Simulation summary

formula, space group, system, theory, remark, result, experiment
SrRuO3, I4/mcm, -, vdW-DF-C09, -, D(E) averaged from about 0.2 eV below to about 0.2 eV above E_F 0.592 states/eV per atom; spin polarisation of the electronic states near the Fermi level -16.05 %; largest local magnetic moment (spin contribution) 0.998 Bohr magnetons, "SrRuO3 (perovskite, Pnma): ordered moment 1.4 μB (for Ru, neutron diffraction)"
YSi2, "P6/mmm, #191", -, PBEsol, -, "D(E) averaged from about 0.2 eV below to about 0.2 eV above E_F 0.599 states/eV per atom; ⟨v_F⟩ 6.757 10⁵ m/s; free-carrier plasma energy averaged over all directions 6.853 eV; ħω_p,ab 7.445 eV; Drude plasma energy ħω_p along the c axis 5.480 eV; orientationally averaged ρλ figure of merit 7.804 10⁻¹⁶ Ω m²", -
AlTa4GeC2, "P-6m2, #187", -, PBE, -, D(E) averaged from about 0.2 eV below to about 0.2 eV above E_F 0.342 states/eV per atom, -
Pt2FeMn, "I-4m2, #119", -, PBEsol, -, D(E) averaged from about 0.2 eV below to about 0.2 eV above E_F 0.723 states/eV per atom; ⟨v_F⟩ 3.121 10⁵ m/s; spin polarisation of the electronic states near the Fermi level 55.40 %; largest local magnetic moment (spin contribution) 3.379 Bohr magnetons, -
simple cubic Bi, "Pm-3m, #221", -, r²SCAN, -, D(E) averaged from about 0.2 eV below to about 0.2 eV above E_F 0.516 states/eV per atom; ⟨v_F⟩ 17.75 10⁵ m/s, -
ordered NbS0.5Se1.5, -, "two-dimensional (2D) nanosheet, in the unit cell of Mo2SSe3", PBEsol, -, D(E) averaged from about 0.2 eV below to about 0.2 eV above E_F 0.987 states/eV per atom, -
TaWS4, P-6m2, -, LDA, -, D(E) averaged from about 0.2 eV below to about 0.2 eV above E_F 0.393 states/eV per atom, -
MoTiHf2Si4, "Pmmm, #47", at 8 GPa, PBE, -, D(E) averaged from about 0.2 eV below to about 0.2 eV above E_F 0.623 states/eV per atom, -
Al4AsN3, "Cm, #8", -, WC, -, D(E) averaged from about 0.2 eV below to about 0.2 eV above E_F 0.051 states/eV per atom, -
ordered Cr2Ga0.5Al0.5C, "P-6m2, #187", "+1% (0001) biaxial strain, out-of-plane dimension fixed", PBEsol, -, D(E) averaged from about 0.2 eV below to about 0.2 eV above E_F 0.872 states/eV per atom, -
MoNbAs2, "P-6m2, #187", strained +1.2% in shear between [1-100] and [11-20], PBE, -, D(E) averaged from about 0.2 eV below to about 0.2 eV above E_F 0.704 states/eV per atom, -
fcc Ta, -, -, r²SCAN, -, D(E) averaged from about 0.2 eV below to about 0.2 eV above E_F 1.183 states/eV per atom; ⟨v_F⟩ 5.549 10⁵ m/s, -
VTiHfN3, "P3m1, #156", at 4 GPa, PBEsol, -, D(E) averaged from about 0.2 eV below to about 0.2 eV above E_F 0.482 states/eV per atom, -
ordered Zr0.5Ti0.5Si, "Pmmn, #59", -, SCAN, -, D(E) averaged from about 0.2 eV below to about 0.2 eV above E_F 0.378 states/eV per atom, -
In2Te3, P3m1, -, PBE+D3(BJ), -, D(E) averaged from about 0.2 eV below to about 0.2 eV above E_F 0.359 states/eV per atom; E − E(Imm2) 213.0 meV/atom, -
MnP, "P6_3/mmc, #194", -, rSCAN, not the ground state, D(E) averaged from about 0.2 eV below to about 0.2 eV above E_F 0.553 states/eV per atom; ⟨v_F⟩ 4.378 10⁵ m/s; spin polarisation of the electronic states near the Fermi level -33.51 %; largest local magnetic moment (spin contribution) 3.050 Bohr magnetons, MnP (Pnma): ordered moment 1.3 μB (for Mn)